First-principles data

monoclinic Hf5Sn2(4 0 1) surface (C2/m, #12) / DFT-r2SCAN / work function: 4.11 eV
cubic HfZn(1 1 0) surface (Pm-3m, #221) / DFT-r2SCAN / work function: 4.29 eV
tetragonal Rh2Si(3 1 2) surface (I4/mcm, #140) / DFT-r2SCAN / work function: 5.00 eV
Fe7Al (I4/mmm), (114) surface / DFT-r2SCAN / work function: 4.78 eV
hcp Ti(10-12) surface / DFT-r2SCAN / work function: 3.50 eV; vs measured: Ti (P63/mmc): work function 4.33 eV
β-B2Mo(01-15) surface / r²SCAN+rVV10 / work function: 4.52 eV
hexagonal Ba3MoN3(11-20) surface (P63/m, #176) / DFT-r2SCAN / work function: 1.92 eV
orthorhombic Gd3Zn11(1 0 0) surface (Immm, #71) / DFT-r2SCAN / work function: 4.12 eV
cubic HfSbTc2(1 1 0) surface (Fm-3m, #225) / r²SCAN+rVV10 / work function: 4.22 eV
cubic CoSbV(1 1 0) surface (F-43m, #216) / DFT-r2SCAN / work function: 4.43 eV
Hf6CO2 (P-31m), (10-10) surface / DFT-r2SCAN / work function: 3.23 eV
orthorhombic ORuZr3(0 1 0) surface (Cmcm, #63) / DFT-r2SCAN / work function: 3.68 eV